First-principles data

Within G0W0@r2SCAN, RbYTe2O6 (Pnma) (with r2SCAN cell and atomic positions) is found to have a theoretical Eg of 5.4 eV.
Experiment gives GaVMn2 (Fm-3m) a volume of 14.15 Å³/atom (diffraction). Within r2SCAN+rVV10, Heusler GaVMn2 is found to have a volume per atom of 14 Å3/atom.
tetragonal BiOI (P4/nmm) was studied in r2SCAN+rVV10 (remark: without LO-TO splitting), where its highest optical phonon frequency at Γ equals 448 cm^-1.
In the lab, Ni2Ti4O (Fd-3m) shows a volume of 12.98 Å³/atom (diffraction). Within HSE06+D3, eta-Ni2Ti4O is found to have a volume per atom of 12 Å3/atom.
Within r2SCAN with independent particles and HSE06's gap, where absorption reaches 1 per μm, rock-salt MgS (Fm-3m) (on the r2SCAN structure) (remark: by direct transitions alone, 1.05 eV above the indirect gap) is found to have a theoretical optical bandgap of 4.85 eV.
As measured, MnFe2O4 (Fd-3m) has a static permittivity of 15 (jacobsite, mineral, radio to microwave frequency). spinel MnFe2O4 (Fd-3m) was studied in r2SCAN+U, with HSE06's ε∞, where its static k value equals 16.
Within DFT-HSE06, scheelite-type sodium periodate is found to have an ε∞ of 2.72.
Within SCAN, ZrAu2 (I4/mmm) is found to have a volume per atom of 18 Å3/atom.
Mg7Si4O16H2 (C2) was studied in vdW-DF2, where its a-axis lattice constant equals 10.393 angstrom, its length of lattice vector b equals 11.831 angstrom, its unit-cell edge length c equals 5.771 angstrom and its lattice angle β equals 126.35 deg.
As measured, TaTl3S4 (I-43m) has a band gap of 2.6 eV. Within TASK, TaTl3S4 (I-43m) (geometry optimized at the r²SCAN+rVV10 level) is found to have a theoretical Eg of 3.6 eV.
When HoVO4 (I41/amd) is measured, the C11 is 246.4 GPa. zircon-type holmium orthovanadate was studied in vdW-DF-cx, where its modulus of elasticity in shear (isotropic) equals 53.0 GPa, its Young's modulus (isotropic average) equals 141 GPa, its effective isotropic Poisson ratio equals 0.335, its elastic stiffness constant C11 equals 263 GPa, its elastic stiffness constant C12 equals 52.5 GPa and its elastic stiffness constant C13 equals 88.0 GPa.
In experiments on Co (P63/mmc), the saturation moment per atom is 1.7 μB (hcp). Within HSE06+D3, hcp cobalt is found to have a net magnetic moment μ of 2.1 μB per atom.
Os4EuSb12 (Im-3) was studied in HSE06+D3, where its volume per atom equals 23 Å3/atom.
In experiments on ReB2 (P63/mmc), the volume is 9.08 Å³/atom (diffraction). Within PET-MAD (a learned potential that was trained on r2SCAN), at its own relaxed structure and not DFT's, hexagonal rhenium diboride is found to have a volume per atom of 9 Å3/atom.
When ZnSm2BaO5 (Pnma) is measured, the volume is 14.64 Å³/atom (diffraction). Within r2SCAN+rVV10, ZnSm2BaO5 (Pnma) is found to have a volume per atom of 14 Å3/atom.
BiMn2O5 (Pbam) was studied in r2SCAN+D4, with HSE06's ε∞, where its static k value equals 26.
Measurements on LuFe2O4 (R-3m) find a volume of 12.34 Å³/atom (diffraction). LuFe2O4 (R-3m) was studied in rVV10, where its volume per atom equals 12 Å3/atom.
As measured, SnGa4S7 (Pc) has a = 7.269, b = 6.361, c = 12.408 Å (293 K, X-ray diffraction, on the paper's own axes). SnGa4S7 (Pc) was studied in optB86b-vdW, where its a-axis lattice constant equals 7.286 angstrom, its length of lattice vector b equals 6.380 angstrom, its unit-cell edge length c equals 12.465 angstrom and its lattice angle β equals 106.74 deg.
When V2Ba2Te2O11 (P21/m) is measured, the volume is 16.18 Å³/atom (293 K, diffraction). V2Ba2Te2O11 (P21/m) was studied in MS2, where its volume per atom equals 16 Å3/atom.
Measurements on PbCl2 (Pnma) find a = 7.605 Å (compiled crystal data, on the paper's own axes). Within SCAN, cotunnite (lead chloride) (Pnma) is found to have an a-axis lattice constant of 7.637 angstrom, a length of lattice vector b of 4.532 angstrom and a unit-cell edge length c of 9.152 angstrom.
When PbSe (Fm-3m) is measured, the formation enthalpy is -102.9 kJ/mol (298 K). Within r2SCAN+rVV10, rock-salt PbSe (Fm-3m) is found to have an E_form of -0.7 eV atom⁻¹.
In the lab, WC (P-6m2) shows a shear modulus of 270 GPa (ceramic, typical value), a Young's modulus of 720 GPa (hexagonal), a Poisson's ratio of 0.21 (ceramic, typical value), a C11 of 720 GPa (single crystal), a C12 of 254 GPa (single crystal) and a C13 of 267 GPa (single crystal). Within vdW-DF2, hexagonal tungsten carbide (P-6m2) is found to have a modulus of elasticity in shear (isotropic) of 245 GPa, a Young's modulus (isotropic average) of 589 GPa, an effective isotropic Poisson ratio of 0.204, an elastic stiffness constant C11 of 612 GPa, an elastic stiffness constant C12 of 195 GPa and an elastic stiffness constant C13 of 139 GPa.
Experimentally, HfAl3 (I4/mmm) has a formation enthalpy of -148 kJ/mol (powder, 300 K, high-temperature direct drop calorimetry). Within revPBE+D3, D023 hafnium trialuminide is found to have an E_form of -0.4 eV atom⁻¹.
Experimentally, ZnDyCsTe3 (Cmcm) has a volume of 35.46 Å³/atom (153 K, diffraction). Within LAK, ZnDyCsTe3 (Cmcm) is found to have a volume per atom of 38 Å3/atom.